At the AM05 level, TlZn2I5 [C2] shows a volume of 44.6 Å³ per atom.
At the MACE-MPA-0 (machine-learned potential) level, awaruite (Ni₃Fe) (under biaxial strain of +1.5% in the (111) plane) shows a volume of 11.4 Å³ per atom. Experiment gives unstrained Ni3Fe (Pm-3m) a volume of 11.14 Å³/atom (diffraction).
At the MACE-MPA-0 (machine-learned potential) level, Zr₃PtPdNiAl₃ [P-62m] shows a volume of 17.3 Å³ per atom.
According to HSEsol, Ta₂PdS₆ [C2/m] (under biaxial strain of +3% in the (100) plane) has a theoretical band gap of 0.51 eV. As measured, Ta2PdS6 (C2/m) has a band gap of 0.82 eV (nanostructure, 3 layers).
According to TASK, silver telluride (Ag₂Te) [Cmcm] (remark: doubtful) has a mean electron effective mass of 0.21 electron masses. Measurements on Ag2Te (β, Fm-3m) find an electron mass of 0.11 m_e.
At the WC+SOC level, half-Heusler LiInSn [F-43m] shows a theoretical band gap of 0.00 eV.
According to PET-OMat-S (machine-learned potential), ScV₂B₆ [P6₃/mmc] has a bulk modulus of 242 GPa.
At the HSE level, Sr₂Mg₂ZnCu₃Si₄ [Cm] shows a formation energy of -0.25 eV per atom.
At the SevenNet-l3i5 (machine-learned potential) level, RuNiGe₂Si₂ [R-3m] shows a lowest optical phonon at the zone centre (negative if imaginary) of 62.10 cm⁻¹.
At the GGA-PBEsol level, Sn₃Pb₂Si₃ [P3m1] (at a pressure of 1 GPa) shows a volume of 29.4 Å³ per atom.
At the LDA level, Ti₄CoSe₈ [C2/m] shows a net magnetic moment of 0.07 μB per atom.
According to r²SCAN, La₂SbS [Imma] has a density of states within about 0.4 eV of the Fermi level of 0.417 states/eV per atom.
At the OFR2 level, MoOs3 [Pmmn] (+1.5% biaxial strain in the (100) plane, other dimensions held) shows a density of states within about 0.2 eV of the Fermi level of 0.803 states/eV per atom.
At the LDA (VWN) level, BaSrMg₂Si₂ [P4mm] shows a density of states within about 0.2 eV of the Fermi level of 0.106 states/eV per atom.
According to r²SCAN, NiMoF₆ [R-3] (+2.4% strain applied along the [0001] axis) has a net magnetic moment of 0.00 μB per atom.
At the HSE level, aluminum (Al) [R-3m] (at a pressure of 5 GPa) (remark: doubtful: it includes the strain energy of another functional's geometry) shows an enthalpy relative to the bcc structure of -88.54 meV/atom.
At the r²SCAN level, Cd₂HgZn₂Te₅ [R3m] (R3m ordered phase, 40% dissimilar pairs) shows a volume of 32.6 Å³ per atom.
At the HSE level, SnV₂O₆ [C2/c] shows a theoretical band gap of 0.87 eV.
According to mBEEF, diiron silicide (Fe₂Si) [P-62m] (at a pressure of 1.5 GPa) (remark: doubtful: it relaxed to a cell whose proportions differ from the given one's by over 8%) has a density of states within about 0.2 eV of the Fermi level of 0.410 states/eV per atom, a spin polarisation near the Fermi level of -60.35 % and a largest spin moment on one atom of 2.482 μB.
At the r²SCAN level, Sc₄Ag₂InAl [R-3m] shows a lattice constant a of 4.886 Å, a lattice constant c of 23.99 Å, a density of 5.396 g/cm³ and a mean distance to the nearest neighbour of 2.930 Å.
According to r²SCAN, perovskite yttrium scandate (-3% strain applied along the [001] axis) has a lattice constant a of 5.764 Å, a lattice constant b of 8.021 Å, a lattice constant c of 5.267 Å, a density of 4.961 g/cm³, a mean distance to the nearest neighbour of 2.110 Å and a shortest distance from Sc to its first shell of neighbours of 2.068 Å. When unstrained YScO3 (perovskite, Pnma) is measured, the density is 4.931 g/cm³ (from unit-cell volume).
According to HSE06+D3(BJ), Bi₂AsSe₂ [C2/m] has a theoretical band gap of 0.38 eV.
According to PET-OMat-S (machine-learned potential), MnPt7 [Cmmm] has a shear modulus (Hill average) of 58.59 GPa, a Young's modulus (Hill average) of 159.5 GPa, a Poisson's ratio (Hill average) of 0.361, a longitudinal speed of sound in a polycrystal of 3.753 km/s, a transverse speed of sound in a polycrystal of 1.748 km/s and an elastic Debye temperature of 235.7 K.
According to HSE, elpasolite cesium sodium scandium chloride has a volume of 29.8 Å³ per atom.
At the GGA-PBEsol level, FeCdGa₅ [Ama2] shows a density of states within about 0.4 eV of the Fermi level of 0.410 states/eV per atom.
According to GGA-PBEsol, NbTaCo₃Ir [R3m] has a volume of 13.1 Å³ per atom.
At the PET-MAD-S 1.6 (machine-learned potential) level, Mg₃La₄Ag [P4/mmm] (remark: without LO-TO splitting) shows a highest zone-center phonon frequency of 195 cm⁻¹.
According to GGA-PBEsol, cadmium nitride (Cd₃N₂) [R-3c] has a volume of 15.2 Å³ per atom.
At the GGA-PBEsol level, AuZnInSe₃ [Cc] (P1 ordered phase, 71% dissimilar pairs) shows an energy relative to the Cm order of -0.262 meV/atom.
At the HSE level, Au₂AgSn₄ [R-3m] (remark: without LO-TO splitting) shows a highest zone-center phonon frequency of 153 cm⁻¹.
At the r²SCAN level, AlPO₂Se₂ [P1] shows a bulk modulus of 26 GPa.
At the LDA (VWN) level, YLuBi₂ [P4/mmm] (in the YUBi₂ lattice) shows a density of states within about 0.2 eV of the Fermi level of 0.141 states/eV per atom.